Li3MgGe5 [Amm2, No. 38] was studied in DFT (r2SCAN), where its second-largest principal plasma energy ħω_p as a fraction of the largest equals 0.73, its solar absorptance of a flat surface equals 19 %, its T_vis (daylight, 10 nm thick film) equals 18 %, its −Re(ε)/Im(ε) at a wavelength of 633 nm equals 1.36, its reflectivity at 633 nm equals 84 % and its reflectance contrast between polarisations at 633 nm equals 18 points.
The (21-31) surface of ZrPd2Be3 [P6/mmm] was studied in r2SCAN+rVV10, where its γ_surf equals 2.30 J/m2.
LuTaN2 [P63/mmc, No. 194] was studied in DFT (r2SCAN), where its density equals 13.80 g cm⁻³, its signed distance to the hull of all other phases (positive above) equals -13 meV/atom, its cohesive energy E_c equals 7.19 eV/atom and its density of states at the Fermi level equals 0.01 per eV per atom.
CuAuGa2Te4 [Pc, No. 7] was studied in DFT (r2SCAN), where its cell volume per atom equals 28.6 Å3/atom.
Ba2Te7O16 [C2, No. 5] was studied in PBE0, where its calculated electronic band gap equals 4.73 eV.
CuPt3BS5 [P2221, No. 17] was studied in DFT (r2SCAN), where its net magnetization equals 0.00 μB per atom.
Within DFT (r2SCAN), a (010)-oriented wolframite-type scandium tantalate surface [P2/c, No. 13] is found to have a γ_surf of 1.05 J/m2.
Within r2SCAN+rVV10, In2IF2 [I4/mmm, No. 139] is found to have a G-modulus of 13.8 GPa and a Young's modulus E of 37.3 GPa.
The (100) surface of In5AsP4 [Cmc21] was studied in r2SCAN+rVV10, where its γ_surf equals 0.71 J/m2.
a (100)-oriented ordered Cd0.5Zn0.5Br2 surface [I41cd, No. 110] was studied in DFT (r2SCAN), where its ionization potential (IP) equals 6.86 eV.
GaAlTe2 [P63mc] was studied in DD-r2SCANH with spin-orbit coupling, where its DD-r²SCANH E_g(min. direct) − E_g(fundamental) equals 0.68 eV.
Within strained cells' levels (r2SCAN, without spin-orbit coupling), CdZnSb2 [P212121] (temperature: 300, bands: hse06, carriers: electrons, doping: 19) is found to have an electron DP constant of 2.0 eV.
Within DFT (r2SCAN), TbCuGeH2 [P63/mmc, No. 194] (remark: 4f levels left out) is found to have a calculated electronic band gap of 0.00 eV.
TiS3 [P21/m] was studied in rev-vdW-DF2, where its cell volume per atom equals 18.4 Å3/atom. In experiments on it, the volume is 18.12 Å³/atom (293 K, diffraction).
Within DFT (r2SCAN), the (010) face of silicon carbide (SiC) [Pbca, No. 61] is found to have a γ_surf of 2.72 J/m2. Experiment gives SiC (hexagonal, P63mc) a mean surface energy of 3 J/m².
a (10-12)-oriented TlSr6Ag3Te14 surface [P63/mcm, No. 193] was studied in r2SCAN+rVV10, where its ionization potential (IP) equals 4.58 eV.
Within r2SCAN+U, Hf2MoO6 [P-1] is found to have a density of 9.06 g cm⁻³ and a signed distance to the hull of all other phases (positive above) of 76 meV/atom.
Within DFT (r2SCAN), MgBeBN [P63/mmc, No. 194] is found to have a net magnetization of 0.00 μB per atom.
Within Meep, on r2SCAN, cubic dititanium carbide is found to have an extinction ratio of the wire grid at 365 nm of 26.8 dB and a WGP transmission T (λ = 365 nm) of 66 %.
Ba2SbO4 [I4/mmm, No. 139] was studied in DFT (PBEsol), where its density equals 6.44 g cm⁻³, its signed distance to the hull of all other phases (positive above) equals 67 meV/atom and its density of states at the Fermi level equals 0.10 per eV per atom.
Within DFT (r2SCAN), CaSc4B4ON2 [P3m1, No. 156] is found to have a bulk modulus of 184 GPa.
nickel monosilicide (NiSi) [Pmmn, No. 59] was studied in DFT (r2SCAN), where its calculated electronic band gap equals 0.00 eV. Measurements on NiSi (Pnma) find a band gap of 0 eV (a metal, no gap).
Within DFT (PBEsol), NbReSi [P-62m, No. 189] is found to have a calculated electronic band gap of 0.00 eV. As measured, NbReSi (phase not stated) has a band gap of 0 eV (a metal, no gap).
Within Boltzmann equation in r2SCAN+rVV10, RhIrS3 [R-3, No. 148] (temperature: 300, grain: 20) is found to have a mean κ_lat at T = 300 K obtained by solving the phonon Boltzmann equation with r2SCAN force constants of 24.45 W/(m·K), a worst-direction phonon thermal conductivity k_ph at 300 K (Boltzmann transport, r2SCAN) of 24.35 W/(m·K), a lattice thermal conductivity anisotropy ratio κ_max/κ_min at 300 K (BTE, r2SCAN) of 1.01, a mean phonon Γ/ω at 300 K (r2SCAN BTE) of 0.34 %, a relative coherence contribution to the lattice thermal conductivity at 300 K (BTE, r2SCAN) of 0.34 % and an orientationally averaged lattice thermal conductivity κ_lat for 20 nm grains at 300 K from the Boltzmann transport equation with r2SCAN of 4.32 W/(m·K).